DFT results

Compound & Symmetry & System & Theory & Mean atomic volume [Å³/atom] & experimental value \\
\hline
MnNi4Al & Cmcm & - & r2SCAN & 11 & - \\
AgB3S5 & P1 & - & r2SCANh & 19 & - \\
Sr3V2H2O5 & Immm & - & r2SCAN & 12 & - \\
SrCuN & P42/mmc & - & r2SCAN & 17 & SrCuN (Pnma): volume 17.92 Å³/atom (diffraction) \\
Zr3BeC3 & R3m & - & r2SCAN & 12 & - \\
LaCo2B2C & I4/mmm & spin-restricted & r2SCAN & 11 & - \\
CsTe4 & P2_1/c & - & r2SCAN+rVV10 & 41 & - \\
LiLaSnP2 & Pnma & - & r2SCAN & 25 & - \\
Co3Mn7O16 & Pm & - & r2SCAN+U & 10 & - \\
TiVNi2Ga2 & P6_3/mmc & - & PBE & 13 & - \\
TaAlB4 & P6/mmm & - & r2SCAN & 9 & - \\
Bi2SnSe4 & R-3m & - & rev-vdW-DF2 & 29 & - \\
CaTiO3 & R-3 & - & HSE06 & 12 & CaTiO3 (Pnma): volume 11.18 Å³/atom (298 K, diffraction) \\
La3Al & Fm-3m & - & PBE & 31 & - \\
Y2NiO4 & I4/mmm & - & r2SCAN & 12 & - \\
BiSCl & P3m1 & - & r2SCAN+D4 & 28 & BiSCl (Pnma): volume 25.33 Å³/atom (diffraction) \\